First-principles data

Ti4CoSe8 [C2/m], on the lattice of Ti4CoS8 / DFT (r2SCAN) / density of states within about 0.4 eV of the Fermi energy: 0.492 states/eV per atom
C22H10Cl4N2 [P-1], at 6 GPa / optB88-vdW / average electron effective mass: 1.11 m₀
ordered CsZnSb0.5P0.5 [#187] / DFT (PBEsol) / lowest optical phonon frequency at Γ (imaginary shown as negative): 40.02 1/cm / spectral reflectance at 589 nm: 32.99 % / RI at 589 nm: 3.378 / extinction coefficient at 589 nm: 0.999 / RI at 193 nm: 1.162 / extinction coefficient at 193 nm: 1.649
NiPd2Co2 [#107] / PET-OMat-S (machine-learned potential) (remark: without LO-TO splitting) / highest-frequency Γ mode without LO–TO splitting: 245 1/cm
Pt2NiGa [P4/mmm] / DFT (r2SCAN) / E_f: -0.47 eV/atom
ordered Sc0.5Al2.5BN4 [#156] / DFT (r2SCAN) / average electron effective mass: 0.87 m₀
ordered TiV2Mo0.5W0.5C2 [#8] / DFT (r2SCAN) / density of states within about 0.4 eV of the Fermi energy: 0.490 states/eV per atom
hexagonal BiK3 [#194], at 2 GPa / DFT (r2SCAN) / mean atomic volume: 39.8 Å^3/atom; vs experiment: BiK3 (P63/mmc) at ambient pressure: volume = 45.17 Å³/atom (diffraction)
LuScP2 [R-3m] / DFT (PBEsol) / mean atomic volume: 19.2 Å^3/atom
FeWV6 [#38], (001) biaxial strain, ε = +0.5% / r²SCAN+rVV10 / density of states within about 0.2 eV of the Fermi energy: 1.038 states/eV per atom / elastic strain energy: 0.385 meV/atom / mean in-plane stress (negative in compression): 1.264 GPa
RhMnZr2 [#71] / MACE-MPA-0 (machine-learned potential) / E_f: -0.45 eV/atom
Co2ZrEr [#225], (110) biaxial strain, ε = +1.5% / DFT (PBEsol) (remark: doubtful) / density of states within about 0.2 eV of the Fermi energy: 1.928 states/eV per atom / avg. Fermi velocity vF: 1.316 10⁵ m/s / spin polarisation near the Fermi level: -65.53 % / elastic strain energy: 3.881 meV/atom
NiCo3 [#187], (0001) biaxial strain, ε = +1% / WC / magnetization M: 1.39 Bohr magnetons per atom
NaNbS2 [P-6m2], -3% biaxial strain in the (0001) plane / hybrid DFT (HSE06) / calculated bandgap: 1.06 eV
Na2UO4 [Pbam] / hybrid DFT (HSE06) (remark: doubtful) / average electron effective mass: 7.06 m₀
CdPd6 [#148] / HISS / density of states within about 0.2 eV of the Fermi energy: 0.616 states/eV per atom
Ta2SrO6 [#162], biaxially strained by +2.4% in the (10-10) plane, cell otherwise fixed / DFT (PBEsol) (remark: doubtful) / reciprocal of the direction-averaged inverse hole effective mass: 4.183 m₀
ordered AgSn1.5Si0.5As3 [#1] / DFT (r2SCAN) / E_f: -0.04 eV/atom
CdRbCl2Br [#123] / DFT (PBEsol) / mean atomic volume: 29.3 Å^3/atom
BaAs2O6 [#15], +1.5% [001] uniaxial strain, lateral dimensions fixed / DFT (PBEsol) (remark: doubtful) / reciprocal of the direction-averaged inverse hole effective mass: 1.813 m₀
TiNiSi-type CoMnSi, (001) biaxial strain, ε = +3% / DFT (PBEsol) / a-axis lattice constant: 5.787 Å / cell parameter along the b axis: 3.723 Å / length of lattice vector c: 6.652 Å / crystallographic density Dx: 6.580 g/cm3 / average nearest-neighbor distance ⟨dNN⟩: 2.317 Å / shortest Si–X distance (X in the first shell): 2.232 Å; vs experiment: CoMnSi (Pnma): a = 5.863, b = 3.689, c = 6.859 Å (polycrystal, 295 K, X-ray diffraction, on the paper's own axes)
ordered Mg0.5Cd0.5GeP1.5As0.5 [#1] / DFT (r2SCAN) / energy at which optical absorption first reaches 10 per micrometre: 2.163 eV / spectral reflectance at 589 nm: 38.22 % / RI at 589 nm: 4.214 / extinction coefficient at 589 nm: 0.314 / RI at 193 nm: 1.596 / extinction coefficient at 193 nm: 2.385
ReK2F6 [#164] / DFT (LDA) (remark: doubtful: it includes the strain energy of another functional's geometry) / E_f: -2.62 eV/atom
Al5AuMn4 [#123] / DFT (PBEsol) / density of states within about 0.2 eV of the Fermi energy: 0.508 states/eV per atom / spin polarisation near the Fermi level: -34.23 % / maximum local spin moment: 2.224 Bohr magnetons / magnetocrystalline anisotropy per atom (positive favours an easy axis over an easy plane): 0.103 meV/atom / magnetocrystalline anisotropy energy density (positive for an easy axis): 1.236 MJ/m³ / orbital moment of the most magnetic element: 0.031 Bohr magnetons
TiHf2N [#65], lattice fixed to that of Hf2ZrN / DFT (PBEsol) / vt (polycrystal): 1.769 km/s / θD^el: 229.9 K
GaCu2AuLu4 [#166] / MACE-MPA-0 (machine-learned potential) / C44: 41.74 GPa / Poisson's ratio (Hill): 0.269 / longitudinal wave speed cL in a polycrystal: 3.530 km/s / vt (polycrystal): 1.983 km/s / θD^el: 239.0 K
Ge2Nb2O7 [#12] / hybrid DFT (HSE06) / calculated bandgap: 2.99 eV
C5H5Cl3Ti [P21/m], at 1.5 GPa / DFT (LDA) (remark: doubtful) / reciprocal of the direction-averaged inverse hole effective mass: 3.691 m₀
ordered Ga0.625Al0.375As [#160], R3m site ordering, fraction of unlike pairs = 12% / DFT (r2SCAN) / mean atomic volume: 22.8 Å^3/atom
SiH4 [#15], at 8 GPa / rev-vdW-DF2 / median energy of optical transitions: 7.806 eV
Pd4NiAgSn2 [Pmmm] / DFT (PBEsol) / mean atomic volume: 15.5 Å^3/atom
In3RbI4 [#65] / AM05 / θD^el: 108.0 K